Simulation summary

When K2CdCl4 (C2/m) is calculated with PBEsol+D3(BJ), the theoretical smallest direct gap is 3.888 eV.
When K2SiAsP (Ima2, #46) is calculated with PBEsol+D3, the hole mass (harmonic mean over directions) is 0.866 m_e.
When ScTiN2 (P4/mmm, #123) is calculated with WC (remark: doubtful: it includes the strain energy of another functional's geometry), the energy of formation is -2.21 eV/atom.
We ran WC on ZnCdSe2 (R3m) and found that its theoretical smallest direct gap is 0.688 eV. In experiments on ZnCdSe2 (alloy, F-43m), the band gap is 2.1 eV (experimental value quoted from Adachi's 2009 compilation).
When CdHgS2 (P21/m) is calculated with HSEsol, the theoretical band gap is 1.37 eV.
We ran r²SCAN+rVV10 on Ni2GaSnAl (P2/m) and found that its density of states within about 0.4 eV of the Fermi level is 0.232 states/eV per atom.
When FeTi2Si2 (C2/m) is calculated with r²SCAN (remark: doubtful: two programs disagree under PBEsol), the extinction coefficient at 589 nm is 3.105.
We ran r²SCAN-L on SiTe2 (silicon ditelluride) (I4/mcm, #140) (remark: doubtful) and found that its density of states within about 0.2 eV of the Fermi level is 0.258 states/eV per atom.
We ran HSE on Nb2Sn3S2Se8 (P3m1) and found that its density of states within about 0.4 eV of the Fermi level is 0.197 states/eV per atom.
We ran r²SCAN on AgPtCu2 (P2/c) (+2% biaxial strain in the (001) plane, other dimensions held) and found that its mean distance to the nearest neighbour is 2.666 Å, its shortest distance from Pt to its first shell of neighbours is 2.662 Å and its longest distance from Pt to its first shell of neighbours is 2.854 Å.
When Co3Pt2Cu (C2/m, #12) is calculated with r²SCAN, the net moment is 1.05 μB/atom.
When YScCTe (P63mc, #186) (lattice fixed to that of YScCSe) is calculated with r²SCAN, the mean distance to the nearest neighbour is 2.512 Å and the mean distance from the Te site to its 6 nearest neighbours is 2.904 Å.
We ran mBJ on Hf2N2Se (P63/mmc, #194) and found that its theoretical smallest direct gap is 2.692 eV.
When Ca2AuZn2 (Immm, #71) is calculated with GGA-PBEsol, the density of states within about 0.2 eV of the Fermi level is 0.601 states/eV per atom.
When wurtzite indium antimonide (-2.4% [0001] uniaxial strain) is calculated with LDA, the energy relative to the unstrained cell is 5.455 meV/atom and the uniaxial stress, positive in tension is -1.879 GPa.
When Rb2Ag2HfTe4 (C2/m, #12) ((001) plane strained biaxially by +2%) is calculated with SOGGA, the volume is 30.7 Å³/atom.